formula & symmetry & case & theory & result & experiment \\
\hline
Li2Ni3O5 & C2/m, #12 & - & r2SCAN+U & bulk modulus B_0 162 GPa & - \\
In2SbTe & R-3m, #166 & spin-orbit: if heavy & the Boltzmann equation for a metal (r2SCAN, scaled by Ziman's formula, with PBEsol's spin-orbit correction) & r2SCAN Ziman electron-phonon resistivity at 77 K, SOC-corrected where applicable 2.99 micro-ohm cm & - \\
NaInTe2 & I-42d, #122 & - & DFT-HSE06 & calculated min. direct gap 2.12 eV & - \\
ordered Ga1.5Al0.5O3 & P-1, #2 & - & DFT-HSE06 & calculated band gap 4.59 eV & Ga1.5Al0.5O3 (alloy, monoclinic beta, C2/m): band gap 5.15 eV (film, XPS energy loss onset) \\
Ru3OsSi4 & Im-3m & - & phonons alone in r2SCAN, at 300 K & electronic mean free path ℓ at T = 300 K calculated with r²SCAN 40.2 nm & - \\
Sc2TaC2N & P-3m1, #164 & gap: HSE06, wavelength: 248, period: 100, width: 30, height: 150 & Meep, on r2SCAN & wire-grid extinction ratio (ER) at λ = 248 nm 49.8 dB; wire-grid polarizer transmittance at 248 nm 40 % & - \\
NbAsO4 & Pna2_1, #33 & - & DFT-r2SCAN & density ρ 4.79 g/cm^3; energy above the convex hull of competing phases 32 meV per atom; atomisation energy per atom 5.62 eV per atom & - \\
potassium niobate (KNbO3) & Amm2, #38 & - & DFT-r2SCAN & calculated band gap 2.50 eV & - \\
LaTe3S & P21/m & no spin & r2SCAN+rVV10 & ΔH_f -1.17 eV per atom & - \\
orthorhombic zinc germanium nitride & - & temperature: 300 & DFT-r2SCAN & lattice thermal conductivity along the c axis at 300 K (BTE, r2SCAN) 65.15 W/(m·K); relative increase in r²SCAN κ_lat at T = 300 K on removing phonon-isotope scattering 8.0 % & - \\
HgInAlSe4 & I-4, #82 & - & HSE06+D3 & ΔH_f -0.68 eV per atom & - \\
Pt2TiO6 (110) surface & P2_12_12, #18 & - & r2SCAN+U & surface energy σ 1.30 J m⁻² & - \\
bismuth sulfide (Bi2S3) & R-3m, #166 & - & DFT-HSE06 & density of states effective mass for electrons m_de with the HSE06 hybrid functional 0.30 m_e; N_v*K* (electrons, HSE06) 1.4; minimum eigenvalue of the electron effective mass tensor at the HSE06 level 0.17 m_e; HSE06 conduction-band effective mass in the heavy-mass direction 1.22 m_e; min[E_CB2(k) − E_CB1(k)] for k near the CBM (HSE06) 1.43 eV; assured Fermi surface complexity factor for electrons from HSE06 1.4 & - \\
Ag10In6P7 & P-4m2, #115 & - & DFT-r2SCAN & shear modulus G 25 GPa; Young's modulus (Y) 67 GPa & - \\
ScMnPd2Sb2 & P-4m2 & u: 9.0, double counting: fixed, bands: r2scan, kelvin: 600 & r2SCAN+DMFT at 600 K with U = 9 eV and a fixed double counting, paramagnetic, with an assumed rate for phonons & paramagnetic-state electrical resistivity at 600 K from dynamical mean-field theory 165 micro-ohm cm; DMFT thermopower in the paramagnetic state at 600 K 17 μV K⁻¹ & - \\
PoS2 & P-3m1, #164 & - & vdW-DF-cx & magnetic moment per atom 0.00 μB/atom & - \\
BaHg & Pm-3m & - & r2SCAN+rVV10 & average volume per atom 35.0 Å^3/atom & - \\
Li5Ge3Sb & Amm2 & - & DFT-PBEsol & density ρ 4.03 g/cm^3; electronic density of states at the Fermi level N(E_F) 0.30 per eV per atom & - \\
Lu4SnGe2O12 & C2/m, #12 & temperature: 300 & Boltzmann equation in r2SCAN & r2SCAN direction-averaged lattice thermal conductivity κ_L at 300 K 12.6 W/(m·K); κ_lat along the lowest-conductivity axis (T = 300 K, BTE, r²SCAN) 11.46 W/(m·K); ratio of largest to smallest principal lattice thermal conductivity at 300 K from the phonon Boltzmann equation at the r²SCAN level 1.20; average phonon linewidth-to-frequency ratio at 300 K from the Boltzmann transport equation with r2SCAN 1.25 %; coherence fraction κ_C/(κ_P + κ_C) at 300 K from r2SCAN BTE calculations 3.29 % & - \\
ordered K2SnSbBr0.5Cl0.5 & R3m, #160 & temperature: 600, bands: hse06, carriers: electrons, doping: 19 & perturbation theory (r2SCAN) & high-frequency dielectric constant ε_∞ used in the AMSET calculation 6.7 & - \\
ZnRh2Se4 & Fd-3m, #227 & temperature: 600, bands: hse06, carriers: electrons, doping: 19 & strained cells' levels (r2SCAN, without spin-orbit coupling) & deformation potential constant E_1 for electrons 3.1 eV & - \\
silver nitrate (AgNO3) & R3c, #161 & - & BSE on r2SCAN & oxygen K-edge XANES linear dichroic signal 6.87 Mb; Bethe-Salpeter exciton binding energy E_b of the first O 1s absorption peak 3.0 eV & - \\
Sc3O2S2 & R-3m & spin-orbit: if heavy & anisotropic Eliashberg theory in r2SCAN & anisotropic Eliashberg T_c (r2SCAN, with any spin-orbit correction) 25.9 K & - \\
CaPbSnTe3 & Imm2, #44 & temperature: 600, bands: hse06, carriers: holes, doping: 19 & AMSET without the carriers' screening of phonons (r2SCAN's bands fitted to HSE06's, with spin-orbit coupling) & p-type carrier mobility at 600 K computed with AMSET 56 cm²/(V s); hole drift mobility along the second-best axis at T = 600 K from AMSET 49 cm²/(V s); relative contribution of polar optical phonons to hole scattering in the pure crystal at 600 K 96 %; intrinsic hole–polar-phonon scattering rate at 600 K 137.6 per ps; hole mobility at p = 10¹⁹ cm⁻³ and 600 K (AMSET) 52 cm²/(V s); AMSET electrical conductivity at 600 K for a hole concentration of 10¹⁹ cm⁻³ 84 S/cm & - \\